DFT results

indium dibromide (001) surface (space group Pnna), 10.3 Å film | HSE06 | computed Eg^dir: 3.728 eV
In₂SiS₃ (space group P-1), free-standing 2D crystal, 3 layers | HISS | computed Eg^dir: 2.648 eV | reciprocal of the direction-averaged inverse hole effective mass: 2.024 mₑ
TiZr₂O₆ (100) surface (space group P4₂/mnm), 4.8 Å film | HISS+SOC | computed Eg^dir: 6.263 eV
HgBa₂O₂Br₂ (010) surface (space group C2/m), 10.6 Å film | mBEEF | computed Eg^dir: 3.608 eV
yttrium zirconate (010) surface (space group C2/m), 4.7 Å film | HSE12 | computed Eg^dir: 4.994 eV
PtLi₂Br₆ (space group P-31m), free-standing 2D crystal, 3 layers | rVV10 | computed Eg^dir: 1.491 eV
As₂OS₂ (space group P1) | r²SCAN+D3(BJ) | computed Eg^dir: 1.480 eV
NbBiBa₂O₆ (010) surface (space group C2/m), 6.0 Å film | r2SCAN | computed Eg^dir: 3.521 eV; vs measured: NbBiBa2O6 (double perovskite, R-3): smallest direct gap 3.24 eV (film, UV-vis transmission and reflection)